First-principles data

crystal  symmetry  method  calculated energy gap [eV]  experimental value
KTaO(P2O7)  P21/c  G0W0 with spin-orbit coupling  7.52  -
InNbO₄  P2/c  DD-RSH-CAM with spin-orbit coupling  5.85  -
Lu2Si2O7  C2/m  HSE06  6.54  optical gap = 7.15 eV (10 K, exciton peak in synchrotron VUV luminescence excitation)
GaGe₃C₃N  Pm  r2SCAN  2.27  -
ordered Ga₁.₅Al₀.₅O₃  P1̄  DD-r2SCANH with spin-orbit coupling  6.12  Ga1.5Al0.5O3 (alloy, monoclinic beta, C2/m): band gap = 5.15 eV (film, XPS energy loss onset)
TlTiSbO₆  P312  DD-r2SCANH with spin-orbit coupling  3.58  -
RuAl3  P42/mnm  r2SCAN  0.26  -
Lu₂WO₆  P2₁2₁2₁  HSE06  4.99  -
CaGa₂Te₄  I422  DD-RSH-CAM with spin-orbit coupling  0.78  -
half-Heusler NbCoSn  -  TASK  1.27  -
rooseveltite (BiAsO₄)  -  HSE06  4.81  -
FeZrF₆  R3̄  HSE06  3.84  -